First-principles data

[r2SCAN] Sc2AlN (P6_3/mmc, hexagonal): mean atomic volume = 16.1 Å3/atom
[r2SCAN] V2W2Al (C2/m, monoclinic): mean atomic volume = 14.7 Å3/atom
[r2SCAN] Ba8Ca3 (C2/m, monoclinic): mean atomic volume = 59.4 Å3/atom
[r²SCAN+rVV10] Li2NpSbTe4 (P2/m): mean atomic volume = 29.0 Å3/atom
[r2SCAN] LaNb2N3 (Immm): mean atomic volume = 13.2 Å3/atom
[r²SCAN+rVV10] CaYTe2 (R-3m): mean atomic volume = 30.1 Å3/atom
[r2SCAN] VRh (Cmmm): mean atomic volume = 13.6 Å3/atom [experiment: VRh (P4/mmm): volume = 13.58 Å³/atom (diffraction)]
[r²SCAN+rVV10] KRaAs (Pnma): mean atomic volume = 41.8 Å3/atom
[r2SCAN] Y4Pt3Zn (Imm2, orthorhombic): mean atomic volume = 22.6 Å3/atom
[r2SCAN] Sc2Mn4Ni3C3 (C2/c, monoclinic): mean atomic volume = 11.3 Å3/atom
[r²SCAN+rVV10] LaY2As2 (P4/mbm, tetragonal): mean atomic volume = 25.1 Å3/atom
[r²SCAN+rVV10] CeAuBr6 (C2/m, monoclinic): mean atomic volume = 32.8 Å3/atom
[r²SCAN+rVV10] Tl2MgSnCl6 (P21/c): mean atomic volume = 27.3 Å3/atom
[r2SCAN] V6CoGe (Pm-3): mean atomic volume = 12.8 Å3/atom
[r²SCAN+rVV10] Sb2Se (P2/m, monoclinic): mean atomic volume = 27.3 Å3/atom
[r2SCAN] La3Co2Zn2 (C2/m, monoclinic): mean atomic volume = 24.1 Å3/atom
[r2SCAN] Ca3Mn2N4 (C2/m, monoclinic): mean atomic volume = 14.1 Å3/atom
[r2SCAN] CsNa3Hg (P2_1/m, monoclinic): mean atomic volume = 43.0 Å3/atom
[r²SCAN+U+rVV10] FeSn2F6 (P-1, triclinic): mean atomic volume = 14.6 Å3/atom
[r2SCAN] CeRhH (Cmc2_1, orthorhombic): mean atomic volume = 16.9 Å3/atom
[r²SCAN+rVV10] PbCr4Se8 (R-3m): mean atomic volume = 24.1 Å3/atom
[r²SCAN+rVV10] Au(O2)F (C2221): mean atomic volume = 13.4 Å3/atom
[r2SCAN] Cu3SnSe3S (Cm): mean atomic volume = 21.5 Å3/atom
[r2SCAN] BiMgGa2O6 (C2/c, monoclinic): mean atomic volume = 12.5 Å3/atom